Simulation summary

Pb2RuNbO6 [I4/m] by DFT (PBEsol) -> electronic DOS in a window of about ±0.2 eV centered on the Fermi energy 0.336 states/eV per atom, spin polarisation in the vicinity of the Fermi level -69.72 %, highest spin moment of any atom 0.749 μ_B
γ′-Ni3Al [Pm-3m] by DFT (PBEsol) -> electronic DOS in a window of about ±0.2 eV centered on the Fermi energy 0.904 states/eV per atom, average Fermi velocity 2.378 10⁵ m/s, spin polarisation in the vicinity of the Fermi level -39.00 %, highest spin moment of any atom 0.239 μ_B, Drude plasma energy ħω_p averaged over directions 4.389 eV, direction-averaged resistivity scaling figure of merit (ρ0λ) 9.525 10⁻¹⁶ Ω m² [experimental value: ordered moment = 0.075 μB (cubic Cu3Au type (L1_2), for Ni, magnetisation)]